Computed values

Formula	Symmetry	Case	Functional	Remark	Result	experiment
Cd2ScIn3O8	R-3m	-	DFT-r2SCAN	-	average volume per atom 14 A^3/atom	-
In$_{2}$Ga$_{2}$AsP$_{2}$Sb	P2, No. 3	-	PBEsol+D3(BJ)	-	calculated electronic band gap 0.0 eV	-
In$_{2}$Al$_{3}$As$_{3}$Bi$_{2}$	R3m, No. 160	-	rSCAN	-	average DOS within approximately ±0.2 eV of the Fermi level 0.090 states/eV per atom	-
LuBiO$_{4}$	C2/c, No. 15	-	DFT-r2SCAN	-	ΔH$_{f}$ -2.2 eV/atom	-
C16 Al$_{2}$Cu	-	-	OFR2	-	average DOS within approximately ±0.4 eV of the Fermi level 0.337 states/eV per atom	-
V$_{2}$WRh	P4/mmm, No. 123	lattice parameters set to Ti$_{2}$WRh values	DFT-PBEsol	-	average DOS within approximately ±0.2 eV of the Fermi level 1.144 states/eV per atom; avg. Fermi velocity v$_{F}$ 2.276 10⁵ m/s; free-carrier plasma energy averaged over all directions 4.068 eV; Drude plasma frequency for light polarized in the basal plane 4.311 eV; direction-averaged resistivity scaling figure of merit (ρ$_{0λ}$) 9.212 10⁻¹⁶ Ω m²; in-plane ρλ product 8.233 10⁻¹⁶ Ω m²	-
HgMg3Se4	P-43m	-	DFT-HSE06	-	calculated electronic band gap 2.3 eV	-
NaHg2AlS4	I-42m	-	PET-OMat-S+D3(BJ) (machine-learned potential)	-	average volume per atom 24 A^3/atom	-
K$_{2}$TiCl$_{6}$	P$\bar{3}$m1, No. 164	-	DFT-PBEsol	-	average volume per atom 25 A^3/atom	K2TiCl6 (Fm-3m): volume 26.08 Å³/atom (diffraction)
CoPdP	P4/nmm	-	r²SCAN+rVV10	-	average volume per atom 12 A^3/atom	-
Li$_{2}$ZnSiS$_{4}$	Pmn2$_{1}$, No. 31	-	DFT-r2SCAN	-	crystal density 2.534 g/cm³; average nearest-neighbor distance 2.217 Å; cell parameter a 7.330 Å; unit-cell parameter b 6.804 Å; unit cell dimension c 6.190 Å; average nearest-neighbor distance at the 4-coordinate Li site 2.415 Å	-
Mg$_{5}$OTe$_{4}$	I$\bar{4}$m2, No. 119	-	TASK	-	conduction-band effective mass 0.58 m0	-
In$_{3}$AlP$_{4}$	I$\bar{4}$2m, No. 121	-	DFT (LDA)	-	average volume per atom 23 A^3/atom	-
Ta$_{3}$W$_{2}$Ru	P4/mmm, No. 123	-	TPSS	-	average volume per atom 16 A^3/atom	-
CsLiZnTe$_{2}$	P3m1, No. 156	-	DFT-PBEsol	-	conduction-band effective mass 0.13 m0	-
rock-salt InTe	-	[111] axis strained uniaxially by -2%	DFT-r2SCAN	-	wavenumber of the lowest-lying optical phonon at the Brillouin zone centre (negative if imaginary) 82.31 cm⁻¹	-
Ba4Pt2ZnCuSb4	Imm2	-3% uniaxial strain along [001]	DFT-r2SCAN	without LO-TO splitting	maximum zone-center phonon frequency (no LO-TO splitting) 198 cm⁻¹	-
YbWO$_{4}$	Cmmm, No. 65	-	DFT-r2SCAN	-	ΔH$_{f}$ -2.7 eV/atom	-
Cd$_{3}$Zn$_{4}$Se$_{7}$	R3m, No. 160	-	Stillinger-Weber (force field)	without LO-TO splitting	maximum zone-center phonon frequency (no LO-TO splitting) 323 cm⁻¹	-
K$_{4}$Cu$_{4}$SeS$_{3}$	Imm2, No. 44	under biaxial strain of -1.2% in the (010) plane	DD-RSH-CAM	-	calculated minimum direct band gap 2.032 eV	-
CaAg$_{3}$Ga$_{2}$	Cmmm, No. 65	under biaxial strain of -2% in the (001) plane	HISS	-	average volume per atom 19 A^3/atom	-
Zr$_{4}$TaAl	Amm2, No. 38	-	AM05	-	average DOS within approximately ±0.4 eV of the Fermi level 1.087 states/eV per atom	-
Li$_{2}$YScI$_{8}$	C2/m, No. 12	-	LAK	doubtful	conduction-band effective mass 1.10 m0	-
Ti3NbC2	R-3m	-	N12	-	average DOS within approximately ±0.4 eV of the Fermi level 0.674 states/eV per atom	-